DFT results

Q: What does PBE+D3(BJ) give for Au₆Cl₂STe [C2, monoclinic] (remark: doubtful)?
A: The density of states within about 0.2 eV of the Fermi level is 0.101 states/eV per atom.

Task: estimate the MACE-MPA-0 (machine-learned potential) result for AsIn₆P₅ [Cm, monoclinic].
Answer: lowest optical phonon at the zone centre (negative if imaginary) 40.88 cm⁻¹

Q: What does RPBE+D3 give for cubic perovskite CsCaF3 [Pm-3m] (remark: doubtful)?
A: The hole mass (harmonic mean over directions) is 3.563 m_e.

Q: What does DFT (PBEsol) give for ordered Hf₀.₂₅Zr₀.₇₅N [Cmmm, orthorhombic]?
A: The volume is 11.7 Å³/atom.

Task: estimate the MACE-MPA-0+D3(BJ) (machine-learned potential) result for ordered ScIn₀.₅Al₀.₅O₃ [R3, rhombohedral].
Answer: bulk modulus 183 GPa

Q: What does DFT (PBEsol) give for Ru (ruthenium) (under 5 GPa)?
A: The volume is 13.1 Å³/atom.
Experimentally, Ru (P63/mmc) at ambient pressure has a volume of 13.57 Å³/atom (diffraction).

Task: estimate the AM05 result for Al₆Co₇Ti₄ [Im3̄m, cubic].
Answer: density of states within about 0.4 eV of the Fermi level 0.996 states/eV per atom and largest spin moment on one atom 0.372 μB

Q: What does r2SCAN meta-GGA give for HfMoN [P3m1, trigonal] (using the HfMoC cell parameters)?
A: The density of states within about 0.2 eV of the Fermi level is 0.338 states/eV per atom and the mean Fermi velocity is 5.781 10⁵ m/s.

Q: What does LDA (VWN) give for N₂ScTi [Pmmn, orthorhombic] (using the ScInN₂ cell parameters)?
A: The calculated band gap is 0.00 eV.

Q: What does DFT (PBE) give for Cu2FeSn [Amm2] (at 2 GPa)?
A: The density of states at the Fermi level is 0.589 states/eV per atom, the spin polarisation near the Fermi level is -33.95 % and the largest spin moment on one atom is 2.304 μB.

Q: What does AM05 give for N₆RuSc₅ [P3̄m1, trigonal] (remark: doubtful: it includes the strain energy of another functional's geometry)?
A: The energy of formation is -1.80 eV/atom.

Q: What does DFT (PBEsol) give for wurtzite cadmium selenide (+1.6% equibiaxial strain in (112̄0))?
A: The volume is 28.7 Å³/atom.
Experimentally, unstrained CdSe (P63mc) has a volume of 28.05 Å³/atom (diffraction).

Q: What does DFT-LDA give for CHf₃N₅Zr₃ [P2/m, monoclinic]?
A: The calculated band gap is 0.00 eV.

Q: What does PET-OMat-S (machine-learned potential) give for Co2AuBi [P21] (at 4 GPa)?
A: The volume is 16.4 Å³/atom.

Q: What does r²SCAN+rVV10 give for TaN (tantalum nitride) [P6₃/mmc, hexagonal]?
A: The density of states within about 0.2 eV of the Fermi level is 0.243 states/eV per atom and the mean Fermi velocity is 5.007 10⁵ m/s.

Task: estimate the GFN1-xTB (tight binding) result for ordered Zr₀.₂₅Ti₀.₇₅O₂ [C222, orthorhombic] (uniaxially strained by -0.8% along [001]).
Answer: energy relative to the unstrained cell 0.341 meV/atom and uniaxial stress, positive in tension -1.271 GPa

Q: What does DFT-LDA give for WS₂ (tungsten disulfide) [P6₃/mmc, hexagonal] (-0.8% equibiaxial strain in (0001))?
A: The calculated band gap is 0.82 eV.
In experiments on unstrained WS2 (2H, P63/mmc), the band gap is 1.35 eV (single crystal, 300 K, indirect, optical absorption).

Task: estimate the DFT (PBEsol) result for ordered Mg₀.₂₅Zn₀.₇₅O [R3m, rhombohedral] (uniaxially strained by -3% along [11̄00]).
Answer: lattice constant c 31.65 Å, density 5.025 g/cm³, mean distance to the nearest neighbour 1.966 Å, shortest distance from Zn to its first shell of neighbours 1.969 Å, longest distance from Zn to its first shell of neighbours 1.978 Å and mean transverse strain 1.118 %

Q: What does DFT-LDA give for SSeTa [C2, monoclinic]?
A: The density of states within about 0.4 eV of the Fermi level is 0.455 states/eV per atom.

Task: estimate the DFT (PBE) result for AgIn4AuSn4 [C2].
Answer: volume 26.1 Å³/atom

Task: estimate the DFT (PBEsol) result for BClLi₄N₂ [P4/mmm, tetragonal].
Answer: density 1.238 g/cm³, mean distance to the nearest neighbour 1.872 Å, lattice constant a 4.186 Å, lattice constant c 7.812 Å and mean distance from the Li site to its 2 nearest neighbours 2.094 Å

Q: What does DFT (PBE) give for HfO₆RuSr₂ [P4/mmm, tetragonal]?
A: The lattice constant a is 5.730 Å, the lattice constant c is 4.067 Å, the density is 6.849 g/cm³ and the mean distance to the nearest neighbour is 2.176 Å.

Task: estimate the PBE0 result for In₃P₂Sb [I4̄m2, tetragonal] (under 3 GPa).
Answer: calculated smallest direct gap 1.444 eV

Task: estimate the DFT (PBEsol) result for ordered Ba₀.₅Ca₀.₅ZrO₃ [Pmm2, orthorhombic].
Answer: mean electron mass 0.71 m_e